Within DFT (LDA), Pt in No. 225 is found to have an average volume per atom of 14.9 Å^3/atom. In experiments on it, the volume is 15.09 Å³/atom (diffraction).

Within PBE+D3(BJ), TiSnNbS6 in P3m1 (+2% uniaxial strain along [11-20]) is found to have an average volume per atom of 19.9 Å^3/atom.